First-principles data

PET-MAD-S 1.6 (machine-learned potential) predicts that CuSi2P3 (space group #156) has a cell volume per atom of 17.8 Å3/atom. DFT-PBE gives In2SbP (space group #156) a cell volume per atom of 31.3 Å3/atom. Measurements on Cd2P3I (Cc) find a volume of 23.74 Å³/atom (diffraction). PET-OMat-S (machine-learned potential) predicts that Cd2P3I (space group #15) has a cell volume per atom of 24.8 Å3/atom. DFT-PBE gives silver bismuth selenide (Ag3BiSe3) (space group #161) a cell volume per atom of 25.7 Å3/atom. DFT-PBEsol predicts that hafnium titanium oxide (HfTiO4) (space group #88) has a cell volume per atom of 10.4 Å3/atom. PET-MAD-S 1.6 (machine-learned potential) predicts that Pd5Pt3GeSi7 (space group #6) has a cell volume per atom of 15.0 Å3/atom. DFT-r2SCAN predicts that yttrium scandium indium nitride (Y2Sc2In3N7) (space group #44) has a cell volume per atom of 12.9 Å3/atom. DFT-PBEsol predicts that Bi2O2S (space group I4/mmm) has a cell volume per atom of 17.3 Å3/atom. In experiments on SnS (Pnma), the volume is 24.19 Å³/atom (diffraction). DFT-PBEsol predicts that tin sulfide (SnS) (space group #62) has a cell volume per atom of 23.4 Å3/atom. PET-OMAD-S (machine-learned potential) gives Cd3Se2Te (space group #36) a cell volume per atom of 30.1 Å3/atom. PET-OMat-S+D3(BJ) (machine-learned potential) predicts that SiGe5N8 (space group #166) has a cell volume per atom of 9.7 Å3/atom. Experimentally, CuSO4 (Pnma) has a volume of 11.27 Å³/atom (100 K, diffraction). MACE-MPA-0 (machine-learned potential) gives CuSO4 (space group #63) a cell volume per atom of 11.9 Å3/atom. DFT-PBE predicts that V2NbN3 (space group P-62m) has a cell volume per atom of 10.2 Å3/atom. DFT-PBEsol gives Fe2PtNi (space group Pmmm) a cell volume per atom of 12.1 Å3/atom. When InP (F-43m) is measured, the volume is 25.41 Å³/atom (diffraction). DFT-PBEsol gives zinc-blende InP (space group #216) a cell volume per atom of 25.4 Å3/atom. LDA+U gives cobalt zinc fluoride (Co3ZnF8) (space group #10) a cell volume per atom of 10.8 Å3/atom. DFT-PBEsol gives cobalt nickel ruthenium silicide (CoNiRuSi6) (space group #44) a cell volume per atom of 13.4 Å3/atom. Measurements on Ag3VO4 (C2/c) find a volume of 14.58 Å³/atom (100 K, diffraction). PET-OMat-S (machine-learned potential) predicts that Ag3VO4 (space group C2/c) has a cell volume per atom of 15.3 Å3/atom. DFT-PBEsol predicts that HfZrTi2O8 (space group P2) has a cell volume per atom of 12.7 Å3/atom. DFT-PBEsol gives Tl2FeGeTe4 (space group #121) a cell volume per atom of 29.2 Å3/atom. rev-vdW-DF2 gives Ge2BiSb3Te8 (space group #6) a cell volume per atom of 31.6 Å3/atom. MACE-MPA-0+D3(BJ) (machine-learned potential) predicts that B4P3N (space group P-43m) has a cell volume per atom of 10.2 Å3/atom. As measured, Au (Fm-3m) has a volume of 16.88 Å³/atom (293 K, diffraction). DFT-PBE gives Au (space group Im-3m) a cell volume per atom of 18.0 Å3/atom. In experiments on YOCl (P4/nmm), the volume is 16.75 Å³/atom (diffraction). MACE-MPA-0 (machine-learned potential) gives YOCl (space group #129) a cell volume per atom of 16.9 Å3/atom.